DFT results

When VRe2 [I4/mmm] is calculated with r²SCAN, the theoretical energy band gap is 0.00 eV.
We ran HSE06 on VSi [P213] (on the lattice of WSi) and found that its theoretical energy band gap is 0.00 eV.
We ran mBJ on AgCuCdGeS4 [I-4] (cell parameters taken from AgCuCdSiS4) and found that its theoretical energy band gap is 1.29 eV.
We ran r²SCAN on Ag2Sc2S3Se [C2] and found that its theoretical energy band gap is 1.98 eV.
When NaCa4B3N6 [Im-3m] is calculated with r²SCAN, the theoretical energy band gap is 2.56 eV.
When CaAgZn2 [R-3m] is calculated with r2SCAN+SOC, the theoretical energy band gap is 0.00 eV.
We ran HISS on In5P4Sb [R3m] and found that its theoretical energy band gap is 0.23 eV.
We ran HSE06 on LaCuOTe (lanthanum copper oxytelluride) [P4/nmm] and found that its theoretical energy band gap is 2.30 eV. When it is measured, the band gap is 2.4 eV (powder, optical measurement).
We ran HSE06 on MgIn2GeN4 [I-42m] (under biaxial strain of -0.5% in the (100) plane) and found that its theoretical energy band gap is 1.99 eV.
When Mg2TiSn [P4/mmm] is calculated with vdW-DF3-opt2, the theoretical energy band gap is 0.00 eV.
We ran HSE06 on PtRh [P-6m2] and found that its theoretical energy band gap is 0.00 eV.
We ran PBEsol on NiPd5In2Sn4 [Immm] and found that its theoretical energy band gap is 0.00 eV.
When Sn3S2Se2Te2 [P3m1] is calculated with BEEF-vdW, the theoretical energy band gap is 0.00 eV.
We ran HSE06 on RbK3Zn2As2H2 [Pm] (-1.2% [001] uniaxial strain) and found that its theoretical energy band gap is 2.36 eV.
We ran r²SCAN on half-Heusler YNiBi and found that its theoretical energy band gap is 0.31 eV.
When Zr5Ta [P-62m] (cell parameters taken from Ti5Ta) is calculated with r²SCAN, the theoretical energy band gap is 0.00 eV.